Calculated properties

## rhombohedral LAO [R$\bar{3}$c, #167], H substitutional on O, 1 in 24
DFT (r2SCAN) results
computed largest E$_{g}$ near the Fermi energy: 4.247 eV
computed HOMO-LUMO gap: 0.000 eV
expt.: undoped LaAlO3 (R-3c): band gap = 5.6 eV (single crystal, optical measurement)

## Ge2Bi2Te5 [R3m]
optB86b-vdW results
computed largest E$_{g}$ near the Fermi energy: 0.234 eV
computed HOMO-LUMO gap: 0.234 eV

## triclinic Na$_{2}$MgH$_{4}$S$_{2}$O$_{8}$ [P$\bar{1}$, #2], Se substitutional on O (site 4 of 4), 1 in 16
MN12-SX results
computed largest E$_{g}$ near the Fermi energy: 4.494 eV
computed HOMO-LUMO gap: 4.494 eV

## delafossite silver aluminum oxide [R$\bar{3}$m, #166], Ni substitutional on Al, 1 in 7
DFT (PBEsol) results
computed largest E$_{g}$ near the Fermi energy: 0.613 eV
computed HOMO-LUMO gap: 0.000 eV
expt.: undoped AgAlO2 (R-3m): optical gap = 3.6 eV (powder, diffuse reflectance)